Simulation summary

Q: What does PBEsol give for TaWMo2N4 [P3m1] (-0.5% uniaxial strain along [0001])?
A: The cell volume per atom is 10.0 Å³ per atom.

Q: What does PBEsol give for hcp iron?
A: The cell volume per atom is 9.8 Å³ per atom.
In the lab, Fe (Im-3m) shows a volume of 11.78 Å³/atom (diffraction).

Task: estimate the LDA result for trigonal TaVCrC [P-3m1] (at 6 GPa).
Answer: cell volume per atom 11.5 Å³ per atom

Q: What does SevenNet-l3i5+D3(BJ) (machine-learned potential) give for rhombohedral ordered Ga₁.₅Al₀.₅O₃ [R3]?
A: The cell volume per atom is 9.5 Å³ per atom.

Task: estimate the MACE-MPA-0 (machine-learned potential) result for orthorhombic YGaAl₂N₄ [Pmmm].
Answer: cell volume per atom 10.6 Å³ per atom

Task: estimate the PET-OMat-S (machine-learned potential) result for alpha-quartz silicon dioxide [P3₂21].
Answer: cell volume per atom 13.3 Å³ per atom
In experiments on it, the volume is 12.58 Å³/atom (diffraction).

Q: What does PBE give for cubic silver(I) oxide?
A: The cell volume per atom is 18.5 Å³ per atom.
Measurements on it find a volume of 17.98 Å³/atom (diffraction).

Q: What does CHGNet 0.3.0+D3(BJ) (machine-learned potential) give for tetragonal Ba₂TiSnO₆ [P4/mmm] (at 4 GPa)?
A: The cell volume per atom is 13.3 Å³ per atom.

Task: estimate the GFN1-xTB (tight binding) result for trigonal ordered Ga₀.₅Al₀.₅As [P3m1] (-0.75% biaxial strain in the (0001) plane).
Answer: cell volume per atom 22.6 Å³ per atom

Q: What does r2SCAN+D3(BJ) give for tetragonal CuSn₃O₄ [P4mm] (+0.8% biaxial strain in the (001) plane)?
A: The cell volume per atom is 16.5 Å³ per atom.

Task: estimate the LDA result for hexagonal InScO₃ [P6₃/mmc].
Answer: cell volume per atom 12.4 Å³ per atom

Q: What does PBE give for monoclinic ordered InAs₀.₆₂₅Sb₀.₃₇₅ [Pm]?
A: The cell volume per atom is 32.2 Å³ per atom.

Task: estimate the PET-OMat-S (machine-learned potential) result for orthorhombic Ge₂GaSb₃Se₈ [C222].
Answer: cell volume per atom 25.6 Å³ per atom

Task: estimate the LDA result for monoclinic YInGa₂Al₂P₆ [Cm].
Answer: cell volume per atom 22.1 Å³ per atom

Task: estimate the PBE+D3(BJ) result for monoclinic K₄AgAuBi₂ [C2/m] (+0.5% biaxial strain in the (100) plane).
Answer: cell volume per atom 34.4 Å³ per atom

Q: What does revPBE+D3(BJ) give for rhombohedral perovskite LAO?
A: The cell volume per atom is 10.9 Å³ per atom.
As measured, LaAlO3 (R-3c) has a volume of 10.85 Å³/atom (diffraction).

Q: What does PET-MAD-S 1.6 (machine-learned potential) give for orthorhombic Cd₃SSe₂ [Immm]?
A: The cell volume per atom is 22.0 Å³ per atom.

Q: What does PET-OMAD-S (machine-learned potential) give for Hf3B2 [P63/mmc]?
A: The cell volume per atom is 16.6 Å³ per atom.

Q: What does PET-OMAD-S (machine-learned potential) give for trigonal ordered GaP₀.₅As₀.₅ [P3m1] (+1.5% biaxial strain in the (0001) plane)?
A: The cell volume per atom is 21.9 Å³ per atom.

Q: What does PBE give for tetragonal Ca₂ZrTiO₆ [P4/mmm] (at 6 GPa)?
A: The cell volume per atom is 12.6 Å³ per atom.

Task: estimate the GFN1-xTB (tight binding) result for trigonal C₇Si [P3m1].
Answer: cell volume per atom 6.8 Å³ per atom

Task: estimate the PBEsol result for orthorhombic InGa₂P₃ [Imm2].
Answer: cell volume per atom 21.7 Å³ per atom

Task: estimate the PBE+D3(BJ) result for rhombohedral ordered AlSe₀.₅S₀.₅ [R3m].
Answer: cell volume per atom 22.9 Å³ per atom

Q: What does PET-MAD-S 1.6 (machine-learned potential) give for orthorhombic TaNb₂ [Fmmm] (-1.6% biaxial strain in the (001) plane)?
A: The cell volume per atom is 18.1 Å³ per atom.